Computed values

Pt2Si3 (space group P-4c2) was studied in optB88-vdW, where its calculated VBM–CBM gap equals 0.0 eV.
CaLa3Se4 (space group Cmmm) was studied in DFT-HSE06, where its calculated VBM–CBM gap equals 0.0 eV.
FrCsAu6Se4 (space group C2/m) (+0.8% (010) biaxial strain) was studied in DFT-HSE06, where its a equals 16.30 Å, its cell parameter along the b axis equals 6.380 Å, its c lattice constant equals 11.63 Å, its density equals 7.307 g/cm3, its average nearest-neighbor distance equals 2.691 Å and its min. Se–1NN distance equals 2.439 Å.
Within DFT-r2SCAN, Ba2SnO2Se2 (space group P21/m) is found to have an average volume per atom of 25 Å³/atom.
Within GW (G0W0@r2SCAN), MgZnCo4S8 (space group F-43m) (-2% (111) biaxial strain) is found to have a calculated minimum direct energy gap of 1.484 eV.
Within DFT-HSE06, scandium oxide (space group P63/mmc) is found to have an elastic stiffness c33 of 257.5 GPa, an elastic stiffness c44 of 86.26 GPa, a Poisson's ratio (Hill) of 0.315, a polycrystalline P-wave velocity of 8.601 km/s, a transverse acoustic velocity vT in polycrystalline form of 4.471 km/s and a Debye temperature derived from elastic moduli of 647.0 K. Measurements on Sc2O3 (Ia-3) find a Poisson's ratio of 0.288 (polycrystal, 99.8% dense, ultrasonic pulse-echo), a longitudinal speed of sound of 8.803 km/s (polycrystal, 99.8% dense, ultrasonic pulse-echo) and a transverse speed of sound of 4.801 km/s (polycrystal, 99.8% dense, ultrasonic pulse-echo).
Hg2Zn3Se4Te (space group R3m) (pressurized to 2 GPa) was studied in Stillinger-Weber (force field), where its average volume per atom equals 25 Å³/atom.
Within vdW-DF-C09, LiCd2GaSe4 (space group I-42m) is found to have an effective mass of electrons of 0.14 m_e.
La2Fe2O3S2 (space group I4/mmm) (spin-paired calculation) was studied in DFT-r2SCAN, where its calculated VBM–CBM gap equals 0.0 eV.
Within DFT-HSE06, Ba2SrIn3Ge3H3 (space group R3) is found to have an average volume per atom of 23 Å³/atom.
MgHgZnS3 (space group P3m1) was studied in DFT-PBEsol (remark: doubtful), where its ε∞ (isotropic average) equals 6.473 and its directionally averaged long-wavelength refractive index equals 2.544.
Within TM, rock salt tin selenide is found to have an energy relative to the I4/mmm phase of -40.24 meV per atom.
Within PET-MAD-S 1.6 (machine-learned potential), CuCd2AlTe4 (space group I-42m) is found to have an average volume per atom of 31 Å³/atom.
bismuth oxide (space group P-421c) (+1% [110] uniaxial strain, lateral dimensions fixed) was studied in DFT-HSE06, where its calculated minimum direct energy gap equals 2.839 eV, its energy relative to the unstrained structure equals 0.223 meV per atom and its σ (uniaxial, tension positive) equals 0.713 GPa. In experiments on unstrained Bi2O3 (β, tetragonal, P-421c), the band gap is 2.58 eV.
Hf3FeIr2 (space group P4/mmm) was studied in DFT-PBEsol, where its average volume per atom equals 16 Å³/atom.
Within DFT-HSE06, LaMnNP (space group P4/nmm) (ferromagnetic configuration) is found to have a calculated VBM–CBM gap of 0.0 eV.
Within r2SCAN+rVV10, IrCuAl2 (space group Cmme) is found to have an average DOS within approximately ±0.2 eV of the Fermi level of 0.071 states/eV per atom.
Within DFT-HSE06, calcium pyrotantalate (space group Fd-3m) (+1.6% [111] uniaxial strain, lateral dimensions fixed) is found to have a calculated minimum direct energy gap of 3.744 eV, a harmonic mean of the directional hole effective masses of 1.684 m_e, an energy relative to the unstrained structure of 3.016 meV per atom and a σ (uniaxial, tension positive) of 5.027 GPa.
neptunium monophosphide (space group Fm-3m) was studied in DFT-HSE06, where its average DOS within approximately ±0.2 eV of the Fermi level equals 0.609 states/eV per atom, its DOS spin polarization near EF equals 61.73 % and its largest single-site spin moment (m_max) equals 3.286 μB. Experimentally, NpP (Fm-3m) has an ordered moment of 2.3 μB (NaCl type, for Np, larger of two moments in 3+3- structure).
Co2Ga2S5 (space group P63/mmc) was studied in r2SCAN+rVV10, where its average volume per atom equals 18 Å³/atom.
RuCo4Ni3 (space group Pmmm) was studied in DFT (LDA), where its total magnetic moment per atom equals 0.8 Bohr magnetons per atom.
Within WC, Co2Ag3Al3 (space group P4/mmm) is found to have an average DOS within approximately ±0.2 eV of the Fermi level of 0.473 states/eV per atom, a DOS spin polarization near EF of 2.08 % and a largest single-site spin moment (m_max) of 0.514 μB.
Within DFT-r2SCAN, α-cristobalite germanium dioxide (sheared by +1.2% between the [100] and [001] axes) is found to have an effective mass of electrons of 0.44 m_e.
Pb2ZnO3 (space group P-3m1) was studied in SevenNet-0+D3(BJ) (machine-learned potential), where its lowest optical phonon frequency at Γ (imaginary shown as negative) equals -108.3 cm^-1.